DFT-r2SCAN gives Fe2PSi (space group Pmc2_1, orthorhombic) (opposite spins on successive (001) layers) (remark: doubtful: it includes the strain energy of another functional's geometry) a ΔE relative to the FM-initialized calculation of -11.93 meV per Fe atom.
PBE+D3(BJ) predicts that ordered LiCl0.8Br0.2 (space group I4/mmm, tetragonal) has an average electron effective mass of 0.45 m₀.
MS2 predicts that D023 Pd3Tl has a calculated energy band gap of 0.00 eV.
PBEsol+D3 predicts that a 2D sheet of gallium selenide (GaSe) (biaxially strained in plane by +2.25%) has a VBM depth below vacuum of 5.78 eV.
WC gives WC-type MoN (space group P-6m2, hexagonal) ((0001)-plane biaxial strain: +3%, cell clamped out of plane) a calculated energy band gap of 0.00 eV. Measurements on unstrained MoN (phase not stated) find a band gap of 0 eV (a metal, no gap).
optB88-vdW predicts that hafnium carbide (HfC) (space group Fm-3m, cubic) (same cell size and shape as TaC) has a mean density of states in a window of roughly ±0.2 eV centred on E_F of 0.132 states/eV per atom, a Hill shear modulus of 242.7 GPa, a VRH-averaged elastic modulus E of 598.4 GPa, a c11 of 806.1 GPa, a c12 of 156.3 GPa and a c44 of 199.4 GPa. Experiment gives unstrained HfC (B1 NaCl, Fm-3m) a C11 of 500 GPa (298 K), a C12 of 114 GPa (298 K) and a C44 of 180 GPa (298 K). Experiment gives unstrained HfC (rock salt, Fm-3m) a shear modulus of 179 GPa and a Young's modulus of 424 GPa.
DFT-PBE predicts that a 2D sheet of PtS2Se2Sn (biaxially strained in plane by +1.6%) has an EA of 4.78 eV.
DFT-PBEsol gives tantalum tungsten oxide (Ta3WO8) (space group P2/m, monoclinic) a Ta-site bond length averaged over the 6 nearest neighbours of 2.043 angstrom.
DFT-PBE predicts that Ce2SnSiO8 (space group I-4m2) (-2% biaxial strain in the (110) plane) has a strain along the (110) plane normal of 2.775 %.
DFT (LDA) gives ordered Ge0.5Si2.5N4 (space group Pm, monoclinic) ((010)-plane biaxial strain: -2.4%, cell clamped out of plane) a mean NN distance of 1.706 angstrom, a shortest N nearest-neighbour distance of 1.687 angstrom and a longest N bond length in the first coordination shell of 1.796 angstrom.
DFT-PBE predicts that ordered Sn0.25Ge0.25Si0.5O2 (space group Cmm2, orthorhombic) (under uniaxial strain of -1% in the [100] direction) has a cell parameter a of 6.143 angstrom, a b-axis lattice constant of 6.341 angstrom, a lattice constant c of 5.829 angstrom, a D_calc of 5.492 g/cm^3, a mean NN distance of 1.828 angstrom and a shortest Si nearest-neighbour distance of 1.778 angstrom.
PET-MAD-S 1.6 (machine-learned potential) predicts that KLaTi2O6 (space group Pmm2) has a V/N of 11.9 A^3/atom.
vdW-DF2 predicts that the Ba-Al-Pb compound BaAlPb (space group P-6m2, hexagonal) has a mean density of states in a window of roughly ±0.2 eV centred on E_F of 0.722 states/eV per atom and a mean Fermi velocity ⟨v_F⟩ of 4.635 10⁵ m/s.
PET-OMat-S (machine-learned potential) gives Ge2N2O (space group Cmc2_1, orthorhombic) (under uniaxial strain of -1.2% in the [001] direction) a V/N of 14.1 A^3/atom. As measured, unstrained Ge2N2O (Cmc21) has a volume of 13.68 Å³/atom (diffraction).
rev-vdW-DF2 gives SnPb3Se2Te2 (space group Pm) a Pb-site bond length averaged over the 3 nearest neighbours of 3.109 angstrom.
DFT-PBEsol predicts that L12 Pd3Ti has a V/N of 14.5 A^3/atom. Experimentally, it has a volume of 13.94 Å³/atom (diffraction).
DFT-PBE gives lead tin hafnium oxide (Pb2SnHfO6) (space group P4mm, tetragonal) a formation energy from the elements of -1.99 eV per atom.
HSEsol gives ordered Sn0.0625Ge0.1875Si0.75 (space group R3m, rhombohedral) a calculated E_g^dir of 0.983 eV.
DFT-r2SCAN predicts that ordered Mg0.5Zn0.25Hg0.25S0.25Te0.75 (space group Pmm2, orthorhombic) ((001)-plane biaxial strain: +1%) has a calculated energy band gap of 1.05 eV.
r2SCAN+rVV10 predicts that AsBrMg2 (space group R3m, rhombohedral) (remark: doubtful: it includes the strain energy of another functional's geometry) has a formation energy from the elements of -0.93 eV per atom.
SevenNet-l3i5 (machine-learned potential) predicts that cubic O2Zr has a B_0 of 232 GPa. When O2Zr (cubic, Fm-3m) is measured, the bulk modulus is 239 GPa (film, nanostructure, nanocrystalline, 5-10 nm grains, stabilizer-free, derived from indentation, nanoindentation).
GFN1-xTB (tight binding) predicts that fcc Cu ((110)-plane biaxial strain: -1.5%) has a V/N of 13.9 A^3/atom. As measured, unstrained Cu (Fm-3m) has a volume of 11.50 Å³/atom (diffraction).
DFT-PBEsol gives the Al-Ag compound AlAg (space group R-3m, rhombohedral) (remark: doubtful: it includes the strain energy of another functional's geometry) a ΔE (vs. P4/mmm phase) of -42.18 meV atom⁻¹.
PET-MAD-S 1.6+D3(BJ) (machine-learned potential) predicts that Nb4As3P (space group C2) (+1.6% biaxial strain in the (010) plane) has a V/N of 17.1 A^3/atom.